According to LAK, In3Ni2Co (P4/mmm) has a magnetization M of 0.27 μB per atom.
According to r2SCAN+D3(BJ), SO3 (sulphur trioxide) (P2_1/c) (+2% uniaxial strain along [001]) has a V/N of 12.8 Å3/atom. Experimentally, unstrained SO3 (P21/c) has a volume of 13.78 Å³/atom (diffraction).
At the SG4 level, PtY3 (Cmcm) (at 6 GPa) shows a mean density of states in a window of roughly ±0.2 eV centred on EF of 1.103 states/eV per atom.
According to GAM, PdIrCoY4 (P2/m) has a heat of formation of -0.19 eV atom⁻¹.
At the LDA level, GaMnHf4 (P4/mcc) shows a mean density of states in a window of roughly ±0.4 eV centred on EF of 1.209 states/eV per atom.
At the LDA+SOC level, CoI3 (C2/m) shows a calculated minimum direct band gap of 0.388 eV.
At the rVV10 level, Si3H10Cl2N2O4 (P-1) shows a V/N of 12.1 Å3/atom.
According to MACE-MPA-0 (machine-learned potential), Ti2MnFeIr2Al2 (P-4m2) has a V/N of 13.7 Å3/atom.
At the HSE06 level, Re8V (I4/mmm) shows a V/N of 14.5 Å3/atom.
At the PET-MAD-S 1.6 (machine-learned potential) level, In2Ta3Se6 (R32) shows a lowest Γ-point phonon frequency excluding acoustic modes (imaginary reported as negative) of 21.13 1/cm.
According to r²SCAN, AlIn4P4Sb (Imm2) (at 2 GPa) has a first-shell Sb bond distance (max.) of 2.735 Å and a relative volume change of -2.804 %.
According to WC, BiU2N2 (I4/mmm) (+1.6% biaxial strain in the (001) plane) has a calculated Eg of 0.00 eV.